Formula; Symmetry; System; measured; Theory; Remark; Result
B4 magnesium monoxide; -; +2% biaxial strain in the (11-20) plane; -; r²SCAN; -; electron effective mass 0.36 electron masses
Mo3 Re1 S8; No. 25; -3% biaxial strain in the (010) plane; -; GFN1-xTB (tight binding); doubtful: it relaxed to a cell whose proportions differ from the given one's by over 8%; "density of states within about 0.4 eV of the Fermi level 0.253 states/eV per atom; energy relative to the unstrained cell 18.70 meV/atom; mean in-plane stress, positive in tension -5.771 GPa"
WPt3; I4/mmm; -2.25% biaxial strain in the (001) plane; -; RPBE; -; volume 15 Å³ per atom
As1 K4 P1 Zn1; No. 160; +3% uniaxial strain along [11-20]; -; r²SCAN; doubtful; hole mass (harmonic mean over directions) 2.309 m_e
Ag1 Pb3; No. 139; +1.5% biaxial strain in the (100) plane; -; PET-OMat-S (machine-learned potential); -; volume 28 Å³ per atom
Ge1 Pd3 Pt3 Si2; No. 189; +2.4% biaxial strain in the (0001) plane; -; GGA-PBE; -; "density of states within about 0.2 eV of the Fermi level 0.190 states/eV per atom; energy relative to the unstrained cell 7.541 meV/atom; mean in-plane stress, positive in tension 2.932 GPa"
rock-salt strontium monoselenide; -; -; density = 4.54 g/cm³, a = 6.246 Å (rock salt); GGA-PBEsol; -; "density 4.632 g/cm³; mean distance to the nearest neighbour 3.102 Å; lattice constant a 6.205 Å; mean distance from the Sr site to its 6 nearest neighbours 3.102 Å"
Cd1 O2 Zn1; No. 156; +1% biaxial strain in the (0001) plane; -; PET-OMat-S (machine-learned potential); -; lowest optical phonon at the zone centre (negative if imaginary) 73.46 cm⁻¹
C1 In2 Te1; No. 160; +0.5% biaxial strain in the (0001) plane; -; PET-MAD-S 1.6 (machine-learned potential); -; "energy relative to the unstrained cell 0.472 meV/atom; mean in-plane stress, positive in tension 0.619 GPa"
cubic strontium titanium oxide; -; -; highest zone-centre phonon = 546 cm⁻¹ (cubic perovskite, earlier experimental reports); GGA-PBEsol; without LO-TO splitting; highest zone-center phonon 533 cm⁻¹
Bi1 Na6 P1; No. 187; +2.25% biaxial strain in the (0001) plane; -; PBEsol0; -; theoretical band gap 0.9 eV
Lu1 O14 Sc5 Ta2; No. 5; -; -; GGA-PBEsol; doubtful; electron effective mass 1.89 electron masses
Hf1 O8 Si1 Zr2; No. 82; -; -; GGA-PBEsol; -; volume 11 Å³ per atom
K3 Nb2 O9 Ta1; No. 8; +2% biaxial strain in the (100) plane, other dimensions held; -; GGA-PBEsol; doubtful; hole mass (harmonic mean over directions) 1.811 m_e
Hg2 Pb6 S3 Se5; No. 6; -; -; r²SCAN; -; hole mass (harmonic mean over directions) 0.300 m_e
wurtzite gallium mononitride; No. 186; -; band gap = 3.5 eV (hexagonal, 0 K); PBE0; -; theoretical band gap 4.1 eV
In2NAs; P3m1; -0.5% biaxial strain in the (0001) plane; -; PBE+D3; -; "density of states within about 0.2 eV of the Fermi level 0.207 states/eV per atom; energy relative to the unstrained cell 0.484 meV/atom; mean in-plane stress, positive in tension -0.631 GPa"
Cd1 Se1 Te3 Zn3; No. 156; -; -; MACE-MPA-0 (machine-learned potential); -; "elastic constant C44 15.30 GPa; Poisson's ratio (Hill average) 0.319; longitudinal speed of sound in a polycrystal 3.573 km/s; transverse speed of sound in a polycrystal 1.841 km/s; elastic Debye temperature 197.4 K"
tetragonal lead titanium oxide; -; -; density = 7.82 g/cm³ (macedonite, tetragonal, natural mineral), a = 3.896, c = 4.136 Å (tetragonal perovskite type); r²SCAN; -; "density 7.713 g/cm³; mean distance to the nearest neighbour 1.994 Å; lattice constant a 3.867 Å; lattice constant c 4.364 Å; mean distance from the Pb site to its 8 nearest neighbours 2.649 Å"
Ge3 N8 Si2 Sn1; No. 6; -; -; MACE-MPA-0 (machine-learned potential); without LO-TO splitting; highest zone-center phonon 907 cm⁻¹
RuCoNiSi6; P3m1; at 4.5 GPa; -; GGA-PBE; -; density of states within about 0.2 eV of the Fermi level 0.361 states/eV per atom
GaAlNBi; Pmm2; -; -; revTPSS; doubtful; mean Fermi velocity 7.280 10⁵ m/s
CaZn2N2; P2/m; on the lattice of SrZn2N2; -; r²SCAN; -; "mean distance to the nearest neighbour 2.082 Å; mean distance from the Ca site to its 16 nearest neighbours 3.063 Å"
Ge2 S5 Sb1 Sc1; No. 156; -; -; LDA; -; lowest optical phonon at the zone centre (negative if imaginary) 39.77 cm⁻¹
Ge3 Sn1; No. 164; +1.6% biaxial strain in the (0001) plane; -; SevenNet-l3i5 (machine-learned potential); -; volume 27 Å³ per atom
Ca1 Ge1 O6 Sc1 Sr1; No. 216; -; -; vdW-DF2; doubtful: it includes the strain energy of another functional's geometry; formation energy -2.7 eV per atom
caesium hexafluorosilicate; No. 225; -; -; PET-MAD-S 1.6 (machine-learned potential); -; "longitudinal speed of sound in a polycrystal 2.728 km/s; transverse speed of sound in a polycrystal 1.302 km/s; elastic Debye temperature 162.1 K"
carborundum; No. 38; +3% biaxial strain in the (001) plane, other dimensions held; -; non-SCC DFTB (tight binding); -; "energy relative to the unstrained cell 26.41 meV/atom; mean in-plane stress, positive in tension 11.02 GPa"
Ga2 N5 Sc3; No. 139; -; -; PET-OMat-S+D3(BJ) (machine-learned potential); -; volume 11 Å³ per atom
CdCuV2O7; C2; -; -; SevenNet-l3i5 (machine-learned potential); -; volume 13 Å³ per atom
Cd1 Ge1 O6 Pb1 Zn1; No. 146; -; -; MACE-MPA-0 (machine-learned potential); -; lowest optical phonon at the zone centre (negative if imaginary) 92.71 cm⁻¹
Bi1 Hf2 K1 O6; No. 38; -; -; SevenNet-0 (machine-learned potential); -; bulk modulus 133 GPa